With LDA, we obtain for FeB-type HfSi [Pnma] (remark: doubtful: it includes the strain energy of another functional's geometry) a formation energy of -0.90 eV/atom. In the lab, it shows a formation enthalpy of -142 kJ/mol (298 K). Calculations on ordered Mg$_{0.5}$Zn$_{0.5}$O [R3m] with SevenNet-l3i5 (machine-learned potential) yield a formation energy of -2.02 eV/atom. With LDA, we obtain for ordered W$_{0.6}$Mo$_{0.4}$Ge$_{0.8}$Si$_{1.2}$ [I4mm] (remark: doubtful: it includes the strain energy of another functional's geometry) a formation energy of -0.30 eV/atom. With MACE-MPA-0 (machine-learned potential), we obtain for ordered AlP$_{0.25}$As$_{0.25}$Sb$_{0.5}$ [R3m] a formation energy of -0.30 eV/atom. With revPBE, we obtain for ScTaMo4 [F-43m] (remark: doubtful: it includes the strain energy of another functional's geometry) a formation energy of -0.02 eV/atom. With PET-MAD-S 1.6+D3(BJ) (machine-learned potential), we obtain for ordered Cd$_{0.75}$Hg$_{0.25}$Se [Pm] a formation energy of -0.62 eV/atom. With PBEsol, we obtain for Ti$_{2}$NbVSi$_{8}$ [C222] (remark: doubtful: it includes the strain energy of another functional's geometry) a formation energy of -0.64 eV/atom. With PET-OMat-S (machine-learned potential), we obtain for a sheet of GeCrTe3 a formation energy of -0.18 eV/atom. Calculations on Ru3Rh [Pm-3m] with PBEsol yield a formation energy of 0.08 eV/atom. Calculations on BaH$_{2}$GeO$_{4}$ [I-42d] with LAK (remark: doubtful: it includes the strain energy of another functional's geometry) yield a formation energy of -1.99 eV/atom. With PBEsol, we obtain for Y$_{3}$TaO$_{7}$ [Cmcm] a formation energy of -3.51 eV/atom. Calculations on Ga$_{4}$Al$_{2}$P$_{3}$SbAs$_{2}$ [Cm] with MACE-MPA-0 (machine-learned potential) yield a formation energy of -0.39 eV/atom. With PET-OMat-S (machine-learned potential), we obtain for CoNiGe$_{2}$ [Pmc2$_{1}$] a formation energy of -0.26 eV/atom. With PBEsol, we obtain for ordered SiS$_{0.25}$Se$_{1.75}$ [C2] (remark: doubtful: it includes the strain energy of another functional's geometry) a formation energy of -0.43 eV/atom. With optB86b-vdW, we obtain for a 2D sheet of TaSnSe$_{4}$ [P2/m] (1-layer-thick film) (remark: doubtful: it includes the strain energy of another functional's geometry) a formation energy of -0.45 eV/atom. Calculations on InSbSe$_{3}$ [R3m] with PBE+D3(BJ) yield a formation energy of -0.39 eV/atom. Calculations on ordered PTa$_{0.5}$Nb$_{0.5}$O$_{4}$ [Immm] with RPBE (remark: doubtful: it includes the strain energy of another functional's geometry) yield a formation energy of -1.69 eV/atom. With PBE+D3(BJ), we obtain for NiNb$_{2}$S$_{5}$ [Cmcm] a formation energy of -1.01 eV/atom. With LAK, we obtain for ordered Sn$_{0.5}$Ge$_{0.5}$Te [Cm] (remark: doubtful: it includes the strain energy of another functional's geometry) a formation energy of 0.03 eV/atom. With LDA, we obtain for chalcopyrite CuTlSe$_{2}$ (remark: doubtful: it includes the strain energy of another functional's geometry) a formation energy of -0.14 eV/atom. When it is measured, the formation enthalpy is -97.91 kJ/mol (298 K, EMF). Calculations on TaRuO4 [Pmmm] with SevenNet-0 (machine-learned potential) yield a formation energy of -1.92 eV/atom. With PBEsol, we obtain for Ca$_{2}$NH [P-3m1] a formation energy of -0.82 eV/atom. Calculations on a sheet of In2GaSe3 with LDA (remark: doubtful: it includes the strain energy of another functional's geometry) yield a formation energy of -0.43 eV/atom. With PBEsol, we obtain for Sc$_{2}$TiSiO$_{7}$ [Cm] a formation energy of -3.29 eV/atom. With LDA, we obtain for Ta2NbGe6 [C222] (remark: doubtful: it includes the strain energy of another functional's geometry) a formation energy of -0.34 eV/atom. Calculations on CuPt-ordered InGaP2 [R3m] with PBEsol (remark: doubtful: it includes the strain energy of another functional's geometry) yield a formation energy of -0.26 eV/atom. Calculations on Hf$_{2}$V$_{2}$TiN$_{5}$ [Immm] with LAK (remark: doubtful: it includes the strain energy of another functional's geometry) yield a formation energy of -1.48 eV/atom. With PBE, we obtain for Pt$_{2}$Ni$_{2}$Cd$_{3}$Sn$_{3}$ [Pm] a formation energy of -0.25 eV/atom. With LDA, we obtain for ordered Sn$_{0.5}$Si$_{0.5}$Ge$_{2}$N$_{4}$ [Pm] a formation energy of -0.50 eV/atom. With PBEsol, we obtain for B2 RuAl a formation energy of -0.62 eV/atom. Experimentally, it has a formation enthalpy of -124 kJ/mol (give or take 0.017, by direct synthesis calorimetry). Calculations on Al$_{3}$PAs$_{2}$ [P3m1] with PBE yield a formation energy of -0.53 eV/atom. With SevenNet-l3i5 (machine-learned potential), we obtain for Bi$_{5}$SbTe$_{5}$Se [P3m1] (remark: doubtful: it includes the strain energy of another functional's geometry) a formation energy of -0.19 eV/atom.